First-principles data

We ran r²SCAN on cubic BeHg3S4 in P-43m and found that its atomic volume is 22.5 Å³/atom.

We ran PET-OMat-S (machine-learned potential) on rhombohedral WCu4 in R-3m and found that its atomic volume is 13.0 Å³/atom.

We ran r²SCAN+rVV10 on hexagonal V2MoTe6 in P-6m2 and found that its atomic volume is 26.9 Å³/atom.

When tetragonal Au4CuBi4 in I-42m (at p = 6 GPa) is calculated with PET-OMat-S (machine-learned potential), the atomic volume is 23.1 Å³/atom.

When hexagonal WSTe in P6_3mc is calculated with r²SCAN+D3(BJ), the atomic volume is 21.2 Å³/atom.

We ran PBEsol on orthorhombic Ta3NbN4 in Imm2 (ε_biax = +1% in the (010) plane) and found that its atomic volume is 10.8 Å³/atom.

When TiMoGe2Si2 in F222 is calculated with r²SCAN, the atomic volume is 14.6 Å³/atom.

We ran LDA on P in P42/mnm and found that its atomic volume is 16.0 Å³/atom. Experimentally, P (Cmce) has a volume of 19.03 Å³/atom (293 K, diffraction).

We ran r²SCAN on tetragonal NiSi in P4/mmm and found that its atomic volume is 10.9 Å³/atom. Experimentally, NiSi (Pnma) has a volume of 12.15 Å³/atom (diffraction).

We ran PET-OMat-S (machine-learned potential) on monoclinic BaPd2P2 in C2/m (at p = 3 GPa) and found that its atomic volume is 19.1 Å³/atom.

When cubic Pt3Mg7 in Im-3m is calculated with PBEsol, the atomic volume is 19.6 Å³/atom.

We ran r²SCAN on W4Mo3 in R-3m (+1.2% biaxial strain in the (0001) plane) and found that its atomic volume is 16.0 Å³/atom.